Calculated properties

When tetragonal CrFe₅Ga₂ in I4/mmm is calculated with r²SCAN (remark: doubtful: it relaxed to a cell whose proportions differ from the given one's by over 8%), the average volume per atom is 12.3 Å³/atom.

When hexagonal CoPd₃ in P6₃/mmc is calculated with r²SCAN+rVV10, the average volume per atom is 14.0 Å³/atom.

When monoclinic SeTe in C2/m is calculated with r²SCAN+D3(BJ), the average volume per atom is 30.4 Å³/atom.

When L12 AgCu₃ is calculated with LDA, the average volume per atom is 12.2 Å³/atom.

When C4H5N3S (P-1) is measured, the volume is 10.78 Å³/atom (113 K, diffraction). We ran rVV10 on triclinic C₄H₅N₃S in P1̄ and found that its average volume per atom is 10.5 Å³/atom.

In the lab, InAs (F-43m) at ambient pressure shows a volume of 27.79 Å³/atom (diffraction). When B1 InAs (under 2 GPa) is calculated with GFN1-xTB (tight binding), the average volume per atom is 19.1 Å³/atom.

We ran GGA-PBEsol on hexagonal Pt₂Si₃ in P6₃/mmc (biaxially strained by +3% in the (101̄0) plane) and found that its average volume per atom is 16.2 Å³/atom.

When orthorhombic LiCuZnHfS₄ in P222 (ε_[010] = +1%, uniaxial) is calculated with GGA-PBEsol, the average volume per atom is 20.0 Å³/atom.

When tetragonal Fe₂C in I4/mcm (under 4 GPa) is calculated with GGA-PBEsol, the average volume per atom is 8.3 Å³/atom.

We ran WC on rhombohedral KScBi₂O₆ in R3 and found that its average volume per atom is 15.2 Å³/atom.

We ran vdW-DF3-opt2 on orthorhombic Cd₂STe in Pmc2₁ and found that its average volume per atom is 30.1 Å³/atom.

We ran GGA-PBEsol on tetragonal CaPd₂SiP in I4mm (ε_[100] = +1%, uniaxial) and found that its average volume per atom is 16.7 Å³/atom.

When orthorhombic CoPtAgCu in Pmm2 is calculated with GGA-PBEsol, the average volume per atom is 13.6 Å³/atom.

We ran r²SCAN+rVV10 on cubic TaPtSi in F4̄3m and found that its average volume per atom is 17.7 Å³/atom.

We ran GGA-PBEsol on tetragonal Ir₂PdZn₅ in I4/mmm and found that its average volume per atom is 13.5 Å³/atom.

When orthorhombic Ti₂Co₃NiAl₁₀ in Amm2 (ε_[010] = +0.8%, uniaxial) is calculated with GGA-PBEsol, the average volume per atom is 13.6 Å³/atom.

When tetragonal VRu₄Ge₃ in I4/mmm is calculated with GGA-PBEsol, the average volume per atom is 13.4 Å³/atom.

We ran HSE06 on rhombohedral SrMg₂P₂O₈ in R3m and found that its average volume per atom is 11.2 Å³/atom.

We ran PET-OMat-S (machine-learned potential) on RuPdCo in P3m1 and found that its average volume per atom is 13.5 Å³/atom.

We ran GGA-PBEsol on tetragonal Fe₆InGe in P4/mmm and found that its average volume per atom is 12.4 Å³/atom.

When orthorhombic HfRhP in Pnma (biaxially strained by -1.5% in the (001) plane) is calculated with r²SCAN+SOC, the average volume per atom is 14.7 Å³/atom.

When tetragonal Cu₂CdSnTe₄ in I4̄2m is calculated with BEEF-vdW, the average volume per atom is 32.1 Å³/atom.

When tetragonal Nb₈Ti in I4/mmm (biaxially strained by -3.6% in the (100) plane) is calculated with r²SCAN, the average volume per atom is 17.3 Å³/atom.

When tetragonal SnSiP₂ in I4̄2d is calculated with PET-OMAD-S (machine-learned potential), the average volume per atom is 21.1 Å³/atom.

We ran SevenNet-l3i5 (machine-learned potential) on MgIr2Sn2 in P-3m1 and found that its average volume per atom is 19.5 Å³/atom.

When USbS in I4/mmm is calculated with GGA-PBEsol, the average volume per atom is 22.0 Å³/atom.

When unstrained Co (Fm-3m) is measured, the volume is 11.13 Å³/atom (291 K, diffraction). When cubic Co in Fm3̄m (ε_[001] = -3%, uniaxial) is calculated with GGA-PBEsol, the average volume per atom is 10.4 Å³/atom.

When BaMnCO3F2 (P63/m) is measured, the volume is 12.95 Å³/atom (diffraction). We ran GGA-PBEsol on hexagonal BaMnCO₃F₂ in P6₃/m (moments aligned ferromagnetically) and found that its average volume per atom is 12.6 Å³/atom.

We ran HSE12s on NaScS2 in P63/mmc and found that its average volume per atom is 20.3 Å³/atom.

When CdI2-type HfS₂ (ε_[0001] = +1%, uniaxial) is calculated with HSE06+D3, the average volume per atom is 22.9 Å³/atom.

We ran rev-vdW-DF2 on TaWMo2Se8 in P-6m2 (-1.5% biaxial strain in the (0001) plane) and found that its average volume per atom is 20.4 Å³/atom.

When Ni2MnFe in Pmmm is calculated with GGA-PBEsol (remark: doubtful), the average volume per atom is 10.9 Å³/atom.